Q: What does r²SCAN+rVV10 give for CdYAsSe [C2/m, no. 12]?
A: The incompressibility is 54 GPa.

Q: What does DFT-r2SCAN give for monoclinic Lu2O3 [C2/m, no. 12]?
A: The incompressibility is 171 GPa.
In experiments on Lu2O3 (Ia-3), the bulk modulus is 161 GPa (powder, sonic resonance).